Computed values

When K2ZnSn2Se6 [No. 130] is calculated with vdW-DF2, the computed smallest direct gap is 1.16 eV. When CsCl-type LaAg [Pm-3m] is calculated with revPBE+D3, the heat of formation is -0.2 eV/atom. We ran BEEF-vdW, with its ensemble's spread on C15 CaAl2 [No. 227] and found that its heat of formation is -0.3 eV/atom. Experiment gives CaAl2 (Fd-3m) a formation enthalpy of -100 kJ/mol. We ran DFT-PBE on tetradymite-type Sb2Te2Se [No. 166] and found that its computed energy band gap is 0.2 eV. In the lab, it shows a band gap of 0.34 eV (296 K, optical transmission). When corundum-type V2O3 [R-3c] is calculated with r²SCAN+D4, the compression modulus is 205 GPa. Experiment gives it a bulk modulus of 197 GPa (powder, synchrotron X-ray diffraction in helium to 18.9 GPa). We ran r²SCAN+D4 on sulvanite-type copper niobium selenide and found that its lattice constant a is 5.623 Å. Experiment gives Cu3NbSe4 (P-43m) a = 5.655 Å (powder XRD). When FeB-type YNi is calculated with DFT-PBE, the heat of formation is -0.4 eV/atom. When half-Heusler ErPdSb is calculated with r²SCAN+D4 (remark: 4f levels left out), the computed energy band gap is 0.3 eV. In experiments on ErPdSb (F-43m), the band gap is 0.28 eV (polycrystal, Arrhenius slope of high-temperature resistivity). When A15 Cr3Ir is calculated with vdW-DF-cx (remark: in its own antiferromagnetic order), the magnetization M is 0.0 μ_B/atom. When RbH2PO4 [I-42d] is calculated with r²SCAN+D4, the volume per atom is 13 Å^3/atom. When RbH2PO4 (Fdd2) is measured, the volume is 13.04 Å³/atom (diffraction). We ran hybrid DFT (HSE06) on eulytine (bismuth orthosilicate) and found that its εs is 14. Experiment gives it a static permittivity of 13.7 (single crystal, dielectric measurement versus frequency). When Tl2Hg3Se4 [No. 15] is calculated with r²SCAN0, the lattice constant a is 12.275 Å, the unit cell dimension b is 6.923 Å, the unit-cell parameter c is 13.715 Å and the interaxial angle β is 114.87 deg. We ran BEEF-vdW on luberoite (Pt5Se4) and found that its lattice constant a is 6.727 Å, its unit cell dimension b is 4.719 Å, its unit-cell parameter c is 11.414 Å and its interaxial angle β is 101.58 deg. Measurements on it find a = 6.577, b = 4.61, c = 11.122 Å (X-ray diffraction, on the paper's own axes). When B2 YMg is calculated with HSEsol, the isotropic shear modulus is 26.5 GPa, the isotropic Young's modulus is 66.6 GPa, the polycrystalline Poisson's ratio ν is 0.257, the single-crystal elastic constant C11 is 61.1 GPa, the single-crystal elastic constant C12 is 37.9 GPa and the single-crystal elastic constant C13 is 37.9 GPa. In the lab, it shows a shear modulus of 26.8 GPa (Voigt average from measured stiffnesses), a C11 of 53.3 GPa and a C12 of 36.4 GPa. We ran HISS on BaAl4Se7 [No. 7] (r2SCAN+rVV10 optimized structure) and found that its computed smallest direct gap is 3.74 eV. We ran revPBE on scheelite-type strontium tungstate and found that its heat of formation is -2.6 eV/atom. In experiments on it, the formation enthalpy is -1639.7 kJ/mol (tetragonal, 298 K). We ran PBE0 on CsCl-type TmCd and found that its lattice constant a is 3.686 Å. Experiment gives it a = 3.663 Å (CsCl type, 298 K). When IrGe [No. 62] is calculated with SCAN, the lattice constant a is 5.502 Å, the unit cell dimension b is 3.579 Å and the unit-cell parameter c is 6.234 Å. Measurements on it find a = 5.605, b = 3.484, c = 6.296 Å (orthorhombic MnP-type, Pnma setting, single crystal X-ray diffraction, on the paper's own axes). When CaI2 (calcium iodide) [No. 164] (r2SCAN+rVV10 optimized structure) is calculated with hybrid DFT (HSE06), the computed energy band gap is 4.5 eV. Experimentally, it has a band gap of 6.0 eV. We ran r²SCAN0 on CsCl-type ScPd and found that its volume per atom is 18 Å^3/atom. Measurements on ScPd (Pm-3m) find a volume of 17.69 Å³/atom (diffraction). When rock-salt CsH [Fm-3m] is calculated with vdW-DF-cx, the heat of formation is -0.3 eV/atom. In the lab, it shows a formation enthalpy of -13.5 kcal/mol (rock-salt). When zinc-blende indium phosphide [No. 216] is calculated with revTPSS (remark: without LO-TO splitting), the top zone-centre optical mode is 287 cm^-1. In experiments on it, the highest zone-centre phonon is 306.9 cm⁻¹ (zinc blende (B3), confocal micro-Raman). When Eu (europium) [No. 229] is calculated with HSEsol, the compression modulus is 13 GPa. Measurements on Eu (bcc, Im-3m) find a bulk modulus of 8.3 GPa (300 K). When Nb4AlC3 MAX phase is calculated with r²SCAN+D3, the heat of formation is -0.7 eV/atom.